Simulation summary

In experiments on AgI (wurtzite, P63mc), the shear modulus is 4.39 GPa (298 K, Hill average of measured single-crystal constants, ultrasonic pulse) and the Poisson's ratio is 0.413 (298 K, Hill average of measured single-crystal constants, ultrasonic pulse). In experiments on AgI (β, P63mc), the Young's modulus is 12 GPa. Within PET-OMAD-S (machine-learned potential), rocksalt AgI is found to have a shear modulus (VRH average) of 12.38 GPa, an isotropic Young's modulus in the Voigt–Reuss–Hill (VRH) scheme of 33.87 GPa, an elastic constant C11 of 69.29 GPa, an elastic constant C12 of 29.22 GPa, an elastic constant C44 of 8.88 GPa and a polycrystalline Poisson's ratio ν (Hill average) of 0.367.
h-BN (P63/mmc) (+1.2% biaxial strain in the (0001) plane) was studied in LDA, where its energy difference ΔE with respect to the unstrained lattice equals 8.630 meV per atom and its half-trace of the in-plane stress tensor (compression negative) equals 12.79 GPa.
WC-type NNb was studied in GGA-PBEsol, where its elastic constant C33 equals 809.8 GPa and its elastic constant C44 equals 233.5 GPa.
Au3Cu5Sn8 (#6) (+1% uniaxial strain along [001]) was studied in GGA-PBEsol, where its cell parameter a equals 7.235 Å, its unit-cell parameter b equals 4.204 Å, its c equals 10.49 Å, its D_calc equals 9.668 g/cm³, its average nearest-neighbour interatomic distance equals 2.622 Å and its shortest Au nearest-neighbour distance equals 2.596 Å.
Within PBE+D3(BJ), La2Se3 (#166) is found to have a volume of 32 Å³ per atom.
Within WC, Ga3Al2P2Sb3 (R3m) is found to have a calculated bandgap energy of 0.0 eV.
Au2In6Sn (#164) (+2.4% biaxial strain in the (0001) plane, other dimensions held) was studied in r²SCAN, where its half-trace of the in-plane stress tensor (compression negative) equals 2.691 GPa.
Within WC, Pd2Ni3 (C2/m) (no spin) is found to have an energy with respect to the ferromagnetically initialized state of 85.12 meV per Ni atom.
ordered InSe0.5S0.5 (#187) (P-6m2 order with 0% unlike pairs) was studied in PET-OMat-S+D3(BJ) (machine-learned potential), where its volume equals 28 Å³ per atom.
InS2Ta (#194) was studied in GGA-PBEsol, where its ΔHf equals -0.9 eV atom⁻¹.
Within MEAM (force field), LiMg (P-6m2) (+0.75% biaxial strain in the (10-10) plane) (remark: without LO-TO splitting) is found to have an ω_max(Γ) of 222 cm^-1.
O2V (#136) (on the lattice of NbO2) was studied in GGA-PBE, where its electronic DOS in a window of about ±0.2 eV centered on the Fermi energy equals 0.635 states/eV per atom, its degree of spin polarisation around EF equals 99.91 % and its maximum site-projected spin moment equals 1.119 μ_B.
antifluorite Mg2Sn was studied in LAK, where its electronic DOS in a window of about ±0.2 eV centered on the Fermi energy equals 0.058 states/eV per atom.
SrFeNS2 (P4/mmm) was studied in GGA-PBE, where its volume equals 17 Å³ per atom.
As measured, Ni0.5Pt0.5 (alloy, Fm-3m) has an ordered moment of 0.28 μB (for Ni, magnetic diffuse neutron scattering). Within LDA, L10 NiPt is found to have an electronic DOS in a window of about ±0.2 eV centered on the Fermi energy of 1.732 states/eV per atom, an avg. Fermi velocity vF of 2.961 10⁵ m/s, a degree of spin polarisation around EF of -39.51 % and a maximum site-projected spin moment of 0.639 μ_B.
Within GGA-PBEsol, TaPbS2 (P63/mmc) is found to have a volume of 21 Å³ per atom.